DFT results

[PET-OMat-S (machine-learned potential)] Al2GaPAs2 [Imm2, orthorhombic]: mean atomic volume = 22.7 Å³ per atom
[SevenNet-0 (machine-learned potential)] Ta4WTiC6 [C2/m]: mean atomic volume = 11.0 Å³ per atom
[DFT (PBE)] In3Al2GaP2As4 [C2, monoclinic]: mean atomic volume = 25.4 Å³ per atom
[SevenNet-0+D3(BJ) (machine-learned potential)] molybdenum selenide MoSe2 [P21/m, monoclinic] (remark: doubtful): mean atomic volume = 20.1 Å³ per atom
[DFT (PBEsol)] LiAgH2F4 [P2/m]: mean atomic volume = 10.5 Å³ per atom
[DFT (PBE)] iron nickel gallium nitride Fe2NiGaN [P4/mmm, tetragonal]: mean atomic volume = 10.9 Å³ per atom
[CHGNet 0.3.0 (machine-learned potential)] Ni4TiSiO8 [F-43m]: mean atomic volume = 10.2 Å³ per atom
[DFT (PBE)] SrTiO3 [R3m]: mean atomic volume = 12.3 Å³ per atom [lab value: SrTiO3 (Pm-3m): volume = 11.91 Å³/atom (diffraction)]